Calculated properties

Within HSE, Bi₂Mg₂Yb [P-3m1] (remark: 4f levels left out) is found to have a theoretical bandgap of 0.90 eV. In experiments on it, the band gap is 0.3 eV (powder, thermal gap from Arrhenius fit of intrinsic resistivity).